LiBiSn2O6 in R3, pressure: 8 GPa | PBEsol | cell volume per atom: 11.9 Å^3/atom
Zr10AlGaSi6 in P-31m | PBEsol | cell volume per atom: 18.0 Å^3/atom
Al4Cr3Sn6 in Ama2 | PBE | cell volume per atom: 19.8 Å^3/atom
NbOS in Cmmm, pressure: 8 GPa | MACE-MPA-0 (machine-learned potential) | cell volume per atom: 15.2 Å^3/atom
SiGe in I-4m2, at 2 GPa | GFN1-xTB (tight binding) | cell volume per atom: 17.6 Å^3/atom
ordered Ba0.5Ca0.5H2 in Pmn21 | SevenNet-l3i5 (machine-learned potential) | cell volume per atom: 15.1 Å^3/atom
MgZnHfSnO6 in R3 | r2SCAN | cell volume per atom: 11.3 Å^3/atom
Ni2AgAl in Fm-3m | PBEsol | cell volume per atom: 12.6 Å^3/atom
β-Sn in I41/amd | PBE | cell volume per atom: 28.4 Å^3/atom; vs expt.: volume 27.06 Å³/atom (298 K, diffraction)
NaCsGeBr6 in F-43m | PBEsol | cell volume per atom: 35.3 Å^3/atom
PdNi7Si8 in Cm, -3% biaxial strain in the (001) plane | r2SCAN | cell volume per atom: 11.9 Å^3/atom
arsenic monoselenide (AsSe) in P-3m1 | PBE+D3(BJ) | cell volume per atom: 22.0 Å^3/atom; vs expt.: AsSe (P21/c): volume 26.63 Å³/atom (diffraction)
layered perovskite distrontium ruthenate | r2SCAN+rVV10 | cell volume per atom: 13.5 Å^3/atom; vs expt.: volume 13.64 Å³/atom (diffraction)
Co3Cu3Cd2N2 in P-4m2, ε_biax = +0.8% in the (001) plane | PBE | cell volume per atom: 12.0 Å^3/atom
ordered ZnSe0.5Te0.5 in P3m1, ε_biax = +2% in the (10-10) plane | Stillinger-Weber (force field) | cell volume per atom: 26.2 Å^3/atom
GaAl3As4 in Amm2 | PET-MAD-S 1.6 (machine-learned potential) | cell volume per atom: 22.9 Å^3/atom
face-centered cubic platinum | revPBE | cell volume per atom: 15.8 Å^3/atom; vs expt.: volume 15.08 Å³/atom (diffraction)
Hf2TaNbC4 in I4/mmm | PET-OMAD-S (machine-learned potential) | cell volume per atom: 11.5 Å^3/atom
LaScAl2O6 in P-3m1 | PBE | cell volume per atom: 12.1 Å^3/atom
Zr3TiO8 in Amm2, at 8 GPa | r2SCAN | cell volume per atom: 10.5 Å^3/atom
YSc2InN4 in R-3m, ε_biax = -1% in the (10-10) plane | PET-OMAD-S+D3(BJ) (machine-learned potential) | cell volume per atom: 11.8 Å^3/atom
NbW2MoSe8 in Imm2 | GFN1-xTB (tight binding) | cell volume per atom: 18.7 Å^3/atom
PtNi3Ge4 in Pm, ε_biax = +1% in the (100) plane | PET-OMat-S (machine-learned potential) | cell volume per atom: 14.6 Å^3/atom
AuCuCl2 in P4/mmm | SevenNet-l3i5 (machine-learned potential) (remark: doubtful: it relaxed to a cell whose proportions differ from the given one's by over 8%) | cell volume per atom: 29.1 Å^3/atom